[MACE-MPA-0 (machine-learned potential)] Sr8NbRuO12 (space group R-3): elastic tensor component C44 = 43.69 GPa, ν_VRH = 0.293, speed of sound (longitudinal, polycrystalline) = 5.368 km/s, isotropic aggregate VS = 2.904 km/s, Debye temperature from elastic constants = 386.3 K
[DFT (PBEsol)] MgZnIn4O8 (space group Amm2, orthorhombic): hole eff. mass (directional harmonic avg.) = 1.723 mₑ, median energy of optical transitions = 6.940 eV
[RPA@r2SCAN] TaMoW2 (space group Fm-3m, cubic): formation energy from the elements = -0.1 eV atom⁻¹
[MACE-MPA-0+D3(BJ) (machine-learned potential)] S2As2O9 (space group P21/c, monoclinic), at p = 1 GPa: mean atomic volume = 14 Å³/atom; vs experimental value: S2As2O9 (P21/c) at ambient pressure: volume 14.13 Å³/atom (diffraction)
[DFT (r2SCAN)] Mg4SSe2Te (space group C2, monoclinic): calculated energy gap = 2.9 eV
[B3LYP] cubic antiperovskite Ca3GeO, at p = 3 GPa: calculated smallest valence-to-conduction band gap at the same k-point = 0.956 eV, median energy of optical transitions = 3.578 eV; vs experimental value: Ca3GeO (Imma) at ambient pressure: band gap 0.8 eV (powder, diffuse reflectance)
[OFR2] VMn2Ge (space group P4/mmm, tetragonal), biaxial ε∥ = -2.4%, (100) plane: electronic density of states near the Fermi level (within about 0.2 eV) = 0.528 states/eV per atom, avg. Fermi velocity vF = 2.565 10⁵ m/s, spin polarization near EF = -88.40 %, maximum site-projected spin moment = 0.800 Bohr magnetons, E_strained − E_unstrained = 21.95 meV/atom, mean in-plane stress (negative in compression) = -12.12 GPa
[SevenNet-0 (machine-learned potential)] Y3PdNiCuGa3 (space group P-6, hexagonal), using the Y3PdNiCuAl3 cell parameters: elastic tensor component C44 = 16.99 GPa, ν_VRH = 0.417, speed of sound (longitudinal, polycrystalline) = 3.844 km/s, isotropic aggregate VS = 1.447 km/s, Debye temperature from elastic constants = 182.1 K